Mg3Cu2O5 [I4/mmm, #139] by DFT (PBEsol) => D_calc 5.019 g cm⁻³, mean nearest-neighbor separation 2.077 Å, unit-cell edge length a 2.979 Å, c 20.88 Å, average nearest-neighbor distance at the 6-coordinate Cu site 2.101 Å
Mg2Zn3O5 [I-4m2] by DFT (PBEsol) => unit-cell edge length a 3.237 Å, c 22.65 Å, D_calc 4.545 g cm⁻³, mean nearest-neighbor separation 1.972 Å
rhombohedral CsGeBr3 [R3m], +0.75% shear strain between [0001] and [11-20] by DFT-LDA => hole eff. mass (directional harmonic avg.) 0.062 m₀
MoIrSe2Te2 [P2/m, #10] by MACE-MPA-0 (machine-learned potential) => isotropic shear modulus μ (Hill approximation) 42.26 GPa, modulus of elasticity (Hill average) 110.5 GPa
ordered In0.5Ga0.25Al0.25Sb [Cm, #8] by DFT (PBE) => isotropic shear modulus μ (Hill approximation) 23.33 GPa, modulus of elasticity (Hill average) 58.90 GPa, Poisson's ratio from the Hill-averaged bulk and shear moduli 0.263, Vickers hardness predicted by an empirical model 3.523 GPa, longitudinal acoustic velocity (polycrystalline average) 3.772 km s⁻¹, transverse elastic wave velocity in the polycrystal 2.141 km s⁻¹
Li2TaNbO6 [Fm-3m] by WC (remark: doubtful) => hole eff. mass (directional harmonic avg.) 1.600 m₀
Cr4S3Se3 [R3] by DFT (PBE) => maximum local spin moment 3.170 Bohr magnetons
CaBi2Pb [P4/mmm, #123], -0.5% uniaxial strain parallel to [100] by DFT (r2SCAN) => average volume per atom 31 Å^3/atom
NiAl6 [R-3m, #166] by DFT (PBEsol) => density of states N(E) averaged over approximately EF ± 0.2 eV 0.398 states/eV per atom
WSe2, sheet by DFT (PBE) => E_form -0.5 eV atom⁻¹
LaFeLu2O6 [Amm2, #38] by PW91 (remark: doubtful) => effective mass of electrons 4.36 m₀
Gd3Ni6Al2 [Im-3m] by PBE+U => unit-cell edge length a 8.971 Å [experimental value: a = 8.974 Å (diffraction)]
MnTaC2 [Amm2, #38] by DFT (PBE) => magnetization M 0.2 μB/atom
MoTe2, sheet by DFT (PBE) => E_vac − E_CBM 3.8 eV
GaAlBN3 [Cm, #8], pressure: 8 GPa by r2SCAN+D3(BJ) => unit-cell edge length a 10.32 Å, b 2.786 Å, c 8.551 Å, D_calc 4.652 g cm⁻³, mean nearest-neighbor separation 1.689 Å, smallest first-neighbour distance of nitrogen 1.472 Å
trigonal K2GeF6, -0.75% uniaxial strain parallel to [0001] by DFT (PBEsol) (remark: without LO-TO splitting) => ω_max(Γ) 583 cm-1 [experimental value: unstrained K2GeF6 (P-3m1): highest zone-centre phonon 630 cm⁻¹ (powder, Raman)]